We ran DFT (LDA) on titanite-type CaGe<sub>2</sub>O<sub>5</sub> (C2/c) (-1% strain applied along the [010] axis) and found that its volume is 10.9 Å³ per atom. Measurements on unstrained CaGe2O5 (P1) find a volume of 11.28 Å³/atom (diffraction).

We ran BEEF-vdW on InB<sub>3</sub>N<sub>3</sub>As (R3m) and found that its density of states within about 0.2 eV of the Fermi level is 0.095 states/eV per atom.

We ran LAK on ordered Mg<sub>0.5</sub>Zn<sub>0.5</sub>S<sub>0.5</sub>Se<sub>0.5</sub> (Pmm2) ((001) in-plane biaxial strain of +2%) and found that its energy relative to the unstrained cell is 4.684 meV/atom and its mean in-plane stress, positive in tension is 1.547 GPa.

When Sc<sub>3</sub>Y<sub>2</sub>Al<sub>2</sub>N<sub>7</sub> (scandium yttrium aluminum nitride) (R-3m) is calculated with DFT-PBEsol, the formation energy is -1.66 eV per atom.

We ran PET-MAD-S 1.6 (machine-learned potential) on AgCu<sub>2</sub>AsSe<sub>4</sub> (I-42m) and found that its volume is 22.8 Å³ per atom.

We ran r2SCAN+D3(BJ) on Sn4TiS4Se6 (P3m1) and found that its lowest optical phonon at the zone centre (negative if imaginary) is 13.03 cm⁻¹.

When ZrIr<sub>2</sub>Ga intermetallic (P4/mmm) is calculated with DFT (LDA) (remark: doubtful), the mean Fermi velocity is 5.843 10⁵ m/s.

We ran PBEsol+DMFT on ilmenite lithium niobate ((11-20) in-plane biaxial strain of -1%) and found that its largest lasting moment of a d shell in the paramagnet is 0.000 μB and its largest instantaneous moment of a d shell is 1.366 μB.

When manganese disilicide (P6<sub>4</sub>22) is calculated with DFT (LDA), the volume is 11.3 Å³ per atom.

We ran DFT (LDA) on WNb<sub>2</sub>Si<sub>2</sub> (tungsten niobium silicide) (P4/mbm) and found that its formation energy is -0.55 eV per atom.

When ordered In<sub>0.25</sub>Ga<sub>0.75</sub>As (Pmm2) ((010) in-plane biaxial strain of +0.5%) is calculated with DFT (LDA), the volume is 23.6 Å³ per atom.

We ran vdW-DF-cx on TaWV<sub>2</sub>S<sub>8</sub> (tantalum tungsten vanadium sulfide) (P3m1) and found that its magnetic moment is 0.13 μB per atom.

When K₂MgSiTe₄ (I-4) is calculated with DFT-HSE06, the theoretical band gap is 2.50 eV.

We ran BEEF-vdW on TiMoReS6 (Cm) (at 1.5 GPa) and found that its volume is 18.2 Å³ per atom.

We ran DFT (LDA) on ordered AlTe<sub>0.5</sub>Se<sub>0.5</sub> (C2) and found that its density of states within about 0.4 eV of the Fermi level is 0.387 states/eV per atom and its energy of mixing from AlTe and AlSe in the Fm-3m structure is 19.07 meV/atom.

We ran HSE06+D3(BJ) on SrZnAsI (R-3m) and found that its volume is 28.2 Å³ per atom.

When ordered CsCuTe<sub>0.75</sub>Se<sub>0.25</sub> (Cm) (-4.5% strain applied along the [100] axis) is calculated with DFT-HSE06, the theoretical band gap is 2.47 eV.

When BeZnPbTe3 (Cc) is calculated with SevenNet-l3i5 (machine-learned potential), the bulk modulus is 33 GPa.

We ran DFT-PBEsol on ordered Bi<sub>2</sub>AsTe<sub>0.5</sub>Se<sub>1.5</sub> (Cm) and found that its shear modulus (Hill average) is 19.15 GPa, its Young's modulus (Hill average) is 48.76 GPa, its Poisson's ratio (Hill average) is 0.273, its longitudinal speed of sound in a polycrystal is 2.756 km/s, its transverse speed of sound in a polycrystal is 1.539 km/s and its elastic Debye temperature is 168.5 K.

When Ti<sub>4</sub>RhCu intermetallic (Cmmm) is calculated with DFT-PBEsol, the volume is 14.9 Å³ per atom.

We ran rVV10 on AsSeCl (C2/m) (under 2 GPa pressure) and found that its volume is 23.9 Å³ per atom.

When SrMgZn<sub>2</sub>H<sub>4</sub>F<sub>4</sub> (Cmmm) is calculated with DFT-PBEsol (remark: doubtful: the cell and its end members may not have kept one structure), the energy of mixing from SrMgZn2F8 and SrMgZn2H8 in the Cmmm structure is -11.90 meV/atom.

When CN (Pnnm) (+0.5% strain applied along the [010] axis) is calculated with DFT-r2SCAN, the lowest optical phonon at the zone centre (negative if imaginary) is 299.7 cm⁻¹.

When YAl3Hf2N4 (Cm) is calculated with rVV10 (remark: doubtful: two programs disagree under rVV10), the energy of mixing from Al2HfN2 and Y2HfN2 in the R-3m structure is 60.47 meV/atom.